First-principles data

Calculations on thallium bismuth telluride (TlBiTe₂) (R3̄m) with PBE0@PBE yield a calculated E_g (direct) of 0.924 eV. Calculations on antifluorite rubidium sulfide with PBEsol yield a polycrystalline shear modulus in the Voigt-Reuss-Hill approximation of 8.04 GPa, a VRH-averaged elastic modulus E of 20.95 GPa, a stiffness matrix element C11 of 31.33 GPa, a stiffness matrix element C12 of 10.80 GPa and a stiffness matrix element C44 of 6.83 GPa. With GLLB-SC, we obtain for fluorite cadmium fluoride a calculated E_g (direct) of 6.606 eV. In the lab, it shows a smallest direct gap of 8.4 eV. With PBEsol, we obtain for HfTi₂CN₂ (I4mm) a mean atomic volume of 10.3 Å3/atom. Calculations on GaInN₂ (P4̄m2) with GW (G0W0 from PBE) yield a calculated band gap of 0.92 eV. Measurements on In0.5Ga0.5N (alloy, wurtzite, P63mc) find a band gap of 1.75 eV (film, 295 K, optical absorption). With r²SCAN, we obtain for potassium tetrabromoplatinate(II) (K₂PtBr₄) (P4/mmm) (under biaxial strain of +1% in the (001) plane) a unit cell dimension a of 7.481 Å, a c of 4.308 Å, a mass per unit volume of 4.084 g/cm3, an average nearest-neighbor distance of 2.730 Å, a minimum first-shell distance around K of 3.416 Å and a distance from K to its farthest first-shell neighbor of 3.416 Å. Experimentally, unstrained K2PtBr4 (P4/mmm) has a = 7.35, c = 4.326 Å (cell quoted from ICSD 6063). With LDA, we obtain for Li2InGaTe4 (I-4) (remark: doubtful) an effective mass of electrons of 0.20 m0. Calculations on ceria (CeO₂) (Fm3̄m) with HSEsol yield a calculated E_g (direct) of 3.653 eV. In the lab, CeO2 (Fm-3m) shows a smallest direct gap of 3.37 eV (fluorite, powder, diffuse reflectance).